DFT results

At the r²SCAN level, ZrScP<sub>2</sub> (space group R-3m) shows an average volume per atom of 18.6 Å³ per atom.
At the r²SCAN level, Pd<sub>13</sub>Ca<sub>3</sub>Sb<sub>2</sub> (space group P4/mmm) shows an average volume per atom of 17.8 Å³ per atom.
According to r²SCAN+rVV10, GaZn<sub>2</sub>Se<sub>3</sub>Br (space group P1) has an average volume per atom of 24.4 Å³ per atom.
At the r²SCAN level, Ruddlesden-Popper SrLa2Al2O7 (space group I4/mmm) shows an average volume per atom of 12.1 Å³ per atom.
At the r²SCAN+rVV10 level, ThGeTe (space group I4/mmm) shows an average volume per atom of 27.1 Å³ per atom.
At the r²SCAN+rVV10 level, NiTh<sub>2</sub>C<sub>2</sub> (space group I4/mmm) shows an average volume per atom of 17.3 Å³ per atom.
According to r²SCAN+rVV10, CsHgSbSe3 (space group P21/c) has an average volume per atom of 32.6 Å³ per atom.
According to GGA-PBE, Cu3Au-type InLa<sub>3</sub> has an average volume per atom of 32.7 Å³ per atom. Measurements on it find a volume of 32.88 Å³/atom (diffraction).
At the r²SCAN level, ordered CrTe<sub>0.5</sub>Se<sub>0.5</sub> (space group P4/mmm) shows an average volume per atom of 21.4 Å³ per atom.
At the r²SCAN level, TiSr<sub>2</sub>GeO<sub>6</sub> (space group Fm-3m) shows an average volume per atom of 11.4 Å³ per atom.
At the r²SCAN+rVV10 level, TaTi<sub>2</sub>CuS<sub>6</sub> (space group R-3) shows an average volume per atom of 17.5 Å³ per atom.
At the r²SCAN level, Ni<sub>3</sub>Sr<sub>3</sub>Li<sub>2</sub>P<sub>2</sub> (space group R-3m) shows an average volume per atom of 20.3 Å³ per atom.
At the r²SCAN level, BaCa(NO3)4 (space group I-4) shows an average volume per atom of 13.3 Å³ per atom.
According to r²SCAN, ordered PdIn<sub>0.25</sub>Al<sub>0.75</sub> (space group P2<sub>1</sub>) has an average volume per atom of 15.3 Å³ per atom.
According to r²SCAN+rVV10, Th<sub>2</sub>N<sub>2</sub>S (space group P-3m1) has an average volume per atom of 19.2 Å³ per atom.
According to r²SCAN, Rb2Pt3CdTl4 (space group P6/mmm) has an average volume per atom of 37.3 Å³ per atom.
At the r²SCAN+rVV10 level, laurionite-type strontium hydroxide iodide shows an average volume per atom of 21.7 Å³ per atom.
According to r²SCAN, scheelite-type barium tungstate has an average volume per atom of 16.8 Å³ per atom.
At the r²SCAN level, CdCa<sub>4</sub>O<sub>5</sub> (space group C2/m) shows an average volume per atom of 13.6 Å³ per atom.
According to r²SCAN, E-phase NiTiSi has an average volume per atom of 13.0 Å³ per atom. In the lab, NiTiSi (Pnma) shows a volume of 13.19 Å³/atom (diffraction).
At the r²SCAN level, BiCd<sub>2</sub>O<sub>6</sub>P (space group Pnma) shows an average volume per atom of 14.3 Å³ per atom.
According to r²SCAN, benitoite-type TiBaGe<sub>3</sub>O<sub>9</sub> has an average volume per atom of 14.7 Å³ per atom.
According to r²SCAN+rVV10, CoLaSi (space group P4/nmm) has an average volume per atom of 19.7 Å³ per atom.
At the r²SCAN+rVV10 level, PbPt<sub>2</sub> (space group I4/mmm) shows an average volume per atom of 20.3 Å³ per atom.